Computed values

Within GGA-PBEsol, PbGeSi₄ (Cm) (remark: doubtful: it relaxed to a cell whose proportions differ from the given one's by over 8%) is found to have a volume of 23 Å^3/atom. Within SevenNet-0 (machine-learned potential), Ni₂CuIn (Pmmm) is found to have a volume of 13 Å^3/atom. Within BEEF-vdW, GaAl₂BP₄ (Pmm2) is found to have a volume of 18 Å^3/atom. CsKSe (F-43m) was studied in MACE-MPA-0+D3(BJ) (machine-learned potential), where its volume equals 45 Å^3/atom. Sn3PbS8 (R-3) was studied in HSE, where its volume equals 27 Å^3/atom. Within HSE, cubic WSnO₄ is found to have a volume of 18 Å^3/atom. In experiments on WSnO4 (Pnna), the volume is 13.65 Å³/atom (diffraction). Within HSE, Zn₂Sn₂AsBi₃ (C2) is found to have a volume of 32 Å^3/atom. Within r²SCAN, GeC₇ (P-43m) is found to have a volume of 7 Å^3/atom. Cs₂Mg₃Zr₂S₈ (P-1) was studied in GGA-PBEsol, where its volume equals 27 Å^3/atom. Tl3AsSe3 (R3m) (at 0.5 GPa) was studied in HSE03, where its volume equals 30 Å^3/atom. As measured, Tl3AsSe3 (R3m) at ambient pressure has a volume of 28.50 Å³/atom (diffraction). Within MACE-MPA-0 (machine-learned potential), CaNi₂B₂ (C2/c) is found to have a volume of 12 Å^3/atom. Mg₄NiTl (I422) was studied in r²SCAN, where its volume equals 20 Å^3/atom. Y3AgAl3Ge2 (P-62m) was studied in OFR2, where its volume equals 20 Å^3/atom. Within BEEF-vdW, V₂CrMo₂ (I4mm) is found to have a volume of 14 Å^3/atom. Within GGA-PBEsol, Cs₅H₃F₂ (C2/m) ((001) biaxial strain, ε = -2.4%) is found to have a volume of 28 Å^3/atom. Hf₂ZrCN₂ (P3m1) (uniaxial strain ∥ [11-20]: +1.5%) was studied in HSE12s, where its volume equals 12 Å^3/atom.